{"formula": "ordered MoS1.5Se0.5", "sg": "Pm", "xc": "SCAN", "remark": "doubtful: it includes the strain energy of another functional's geometry", "E_f [eV per atom]": -0.90}
{"formula": "NbMoS4", "sg": "Cm", "case": "sheet, 1 layer", "xc": "PET-MAD-S 1.6 (machine-learned potential)", "remark": "doubtful: it includes the strain energy of another functional's geometry", "E_f [eV per atom]": -1.11}
{"formula": "CoCdAs", "sg": "P4/nmm", "case": "(100) surface, 8.0 Å film", "xc": "GGA-PBE", "remark": "doubtful: it includes the strain energy of another functional's geometry", "E_surf [J/m^2]": 0.55}
{"formula": "Co3Ag", "sg": "Pm-3m", "xc": "MACE-MPA-0 (machine-learned potential)", "bulk modulus K [GPa]": 167}
{"formula": "K2Ag8Te3Se3", "sg": "Pmm2", "case": "La substituting for K (19-fold site), 1 in 4", "xc": "WC", "average DOS within approximately ±0.4 eV of the Fermi level [states/eV per atom]": 0.222}
{"formula": "MnCr2O4", "sg": "I41md", "case": "substitutional palladium on the chromium site, 1/8 substitution", "xc": "vdW-DF-cx", "total spin moment per cell [μB]": 2, "max. atomic spin moment m_s [μB]": 4.092}
{"formula": "NaCl-type LuBi(001) slab", "case": "film 9.2 angstroms in thickness", "xc": "PET-OMat-S (machine-learned potential)", "E_surf [J/m^2]": 0.46}
{"formula": "GaInO3", "sg": "R3c", "xc": "GGA-PBE", "orientationally averaged effective hole mass (harmonic average) [m0]": 1.629, "highest zone-center phonon frequency of the computed cell [cm-1]": 603.9}
{"formula": "CsKSnCl6", "sg": "F-43m", "case": "(110) surface, 7.4 Å film", "xc": "PBE0@PBE", "calculated band gap [eV]": 4.88}
{"formula": "FeCo2", "sg": "P-3m1", "xc": "GGA-PBE", "unit cell dimension a [angstrom]": 2.514, "c-axis lattice parameter [angstrom]": 6.195, "density [g cm⁻³]": 8.507, "average distance from each atom to its closest neighbor [angstrom]": 2.487, "minimum interatomic distance [angstrom]": 2.474}
{"formula": "ordered PbZr0.5Ti0.5O3", "sg": "I4mm", "xc": "PET-OMAD-S (machine-learned potential)", "atomic volume [Å³/atom]": 13.3}
{"formula": "1T-PdTe2(11-20) slab", "case": "film 4.0 angstroms in thickness", "xc": "GGA-PBEsol", "E_surf [J/m^2]": 0.61}
{"formula": "ordered Al2Hf0.5Zr0.5O5", "sg": "Amm2", "xc": "r2SCAN meta-GGA", "average bond length from Hf to its 6 closest atoms [angstrom]": 2.072}
{"formula": "HfZr2GeO8", "sg": "P2/m", "xc": "SevenNet-l3i5 (machine-learned potential)", "E_f [eV per atom]": -2.89}
{"formula": "NbSnPtSe2S4", "case": "sheet", "xc": "DFT-LDA", "remark": "doubtful: it includes the strain energy of another functional's geometry", "E_f [eV per atom]": -0.53}
{"formula": "Hf3CN2", "sg": "C2/m", "case": "P substituting for C, 1 in 5", "xc": "r2SCAN meta-GGA", "unit cell dimension a [angstrom]": 5.650, "cell length b [angstrom]": 9.777, "c-axis lattice parameter [angstrom]": 3.262, "mean dopant–neighbour distance over the 6 closest atoms [angstrom]": 2.433, "relative change in volume per atom [%]": 2.912}
{"formula": "Li2Pt3SN8", "sg": "R-3m", "xc": "r2SCAN meta-GGA", "atomic volume [Å³/atom]": 10.8}
{"formula": "Hg2AsI", "sg": "R3m", "xc": "MACE-MPA-0 (machine-learned potential)", "atomic volume [Å³/atom]": 35.2}
{"formula": "TiVGeSi3(100) slab", "sg": "C2", "case": "film 4.1 angstroms in thickness", "xc": "GGA-PBEsol", "workfunction [eV]": 4.42}
{"formula": "rutile TiO2(001) slab", "case": "film 5.9 angstroms in thickness", "xc": "GGA-PBE", "ionization potential (IP) [eV]": 6.89, "lab value": "ionisation energy 7.57 eV (single crystal, (001) face, UPS work function plus XPS valence-band edge)"}
{"formula": "ordered Ta0.5Nb1.5GeSe", "sg": "C2", "xc": "WC", "atomic volume [Å³/atom]": 17.6}
{"formula": "alpha-CuInSe2(110) slab", "case": "film 8.3 angstroms in thickness", "xc": "PET-OMat-S+D3(BJ) (machine-learned potential)", "E_surf [J/m^2]": 0.56}
{"formula": "SrCaPBr(110) slab", "sg": "P4/mmm", "case": "film 6.1 angstroms in thickness", "xc": "GGA-PBEsol", "E_surf [J/m^2]": 0.33}
{"formula": "Ni3Zn3Ge2", "sg": "Pmm2", "case": "substitutional silicon on the germanium site (site 1 of 2), Si doping level: 25%", "xc": "r2SCAN meta-GGA", "average DOS within approximately ±0.4 eV of the Fermi level [states/eV per atom]": 0.389}